Simulation summary

With sX-LDA, we obtain for cubic AgAu (space group #221) (1 + 1 superlattice) a calculated band gap of 0.0 eV.

With HSE06 hybrid DFT, we obtain for BaLiAs (space group Cmcm) a calculated band gap of 1.1 eV.

With DFT (PBEsol), we obtain for monoclinic Cs2BiSbTe4 (space group #6) (1 + 1 superlattice) a calculated band gap of 0.7 eV.

Measurements on CuAl0.5Ga0.5O2 (alloy, R-3m) find a band gap of 2.84 eV (optical absorption). Calculations on hexagonal Cu2AlGaO4 (space group #187) (2 + 2 superlattice) with DFT (PBEsol) yield a calculated band gap of 1.3 eV.

With HSE06 hybrid DFT, we obtain for Y4AlGaSn4 (space group Pmmn) (2 + 2 superlattice) a calculated band gap of 0.0 eV.

Calculations on rhombohedral RuPtCoNi2Al3 (space group #160) (1 + 1 superlattice) with HISS yield a calculated band gap of 0.0 eV.

Calculations on ε-triiron nitride with mBEEF yield a calculated band gap of 0.0 eV.

Calculations on CaO2 (space group I4/mmm) with OFR2 yield a calculated band gap of 2.9 eV.

With DFT (PBEsol), we obtain for tetragonal HfTiV6 (space group #99) (1 + 1 superlattice) a calculated band gap of 0.0 eV.

Calculations on tetragonal Tm2PdPtSb2 (space group #115) (1 + 1 superlattice) with HSE12 (remark: doubtful: the cells may be in different spin or electronic states, so their differences needn't come from the stated change) yield a calculated band gap of 0.5 eV.

Calculations on Si2Ge2N4SO (space group Cm) (2 + 2 superlattice) with GW (G0W0@HSE06) yield a calculated band gap of 6.0 eV.

With HSE06 hybrid DFT, we obtain for tetragonal TiTaV2Ge2 (space group #99) a calculated band gap of 0.0 eV.

With PBE0@PBE, we obtain for hexagonal NaLiB2C2 (space group #187) (4 + 4 superlattice) a calculated band gap of 2.4 eV.

Calculations on trigonal WMoP2Br2 (space group #156) with r2SCAN+rVV10 (remark: doubtful: the gap is so narrow that the bands may be crossed or inverted) yield a calculated band gap of 0.1 eV.

With DFT (PBEsol), we obtain for orthorhombic FeAuGa2 (space group #51) a calculated band gap of 0.0 eV.

With HSE06 hybrid DFT, we obtain for monoclinic Rb2K2AgAuP2 (space group #5) (1 + 1 superlattice) a calculated band gap of 1.7 eV.

Calculations on tetragonal Zr4Ag (space group #139) with HSE06 hybrid DFT yield a calculated band gap of 0.0 eV.

With HSE06 hybrid DFT, we obtain for tetragonal Sr2Zn2In4SnPb (space group #99) (1 + 1 superlattice) a calculated band gap of 0.0 eV.

With rMS-RPBEl, we obtain for InGa3PNAs2 (space group Pm) (2 + 2 superlattice) a calculated band gap of 0.0 eV.

With HSE06 hybrid DFT, we obtain for tetragonal Mg2GeSiN4 (space group #82) a calculated band gap of 4.8 eV.

Calculations on Rb2Pt3Se4 (space group Fmmm) with HSE06@PBE yield a calculated band gap of 1.9 eV.

With HSE06 hybrid DFT, we obtain for tetragonal MgHgS2 (space group #122) a calculated band gap of 2.3 eV.

Calculations on W2Rh4CuNi (space group P4/mmm) (1 + 1 superlattice) with LDA (VWN) yield a calculated band gap of 0.0 eV.

With HSE06 hybrid DFT, we obtain for Ba3SrCa4Sn2Si2 (space group Pm) (1 + 1 superlattice) a calculated band gap of 0.7 eV.